Calculated properties

ordered ZnS<sub>0.5</sub>Se<sub>0.5</sub> [R3m], (11-20) surface, 5.8 Å film by GGA-PBEsol → electron affinity 3.71 eV
ordered Sb<sub>2</sub>S<sub>1.5</sub>Te<sub>1.5</sub>, Sn at the Sb position (Sn<sub>Sb</sub>) (next to 1 S) in a sheet, 1 in 8 by GGA-PBE (remark: doubtful) → net spin moment of the cell 0.324 μB, largest spin moment on one atom 0.044 μB
Co<sub>2</sub>Fe<sub>3</sub> [R-3m], (0001) surface, 4.1 Å film by r2SCAN meta-GGA (remark: doubtful) → density of states within about 0.2 eV of the Fermi level 0.541 states/eV per atom, spin polarisation near the Fermi level -66.66 %
B1 LiCl by GGA-PBE → longitudinal speed of sound in a polycrystal 5.470 km/s, transverse speed of sound in a polycrystal 3.193 km/s, elastic Debye temperature 410.1 K [observed: longitudinal speed of sound 5.273 km/s (rock salt, 295 K, Hill average of measured single-crystal constants, ultrasonic pulse), transverse speed of sound 3.06 km/s (at 298 K), Debye temperature 420 K (from measurements near half the Debye temperature)]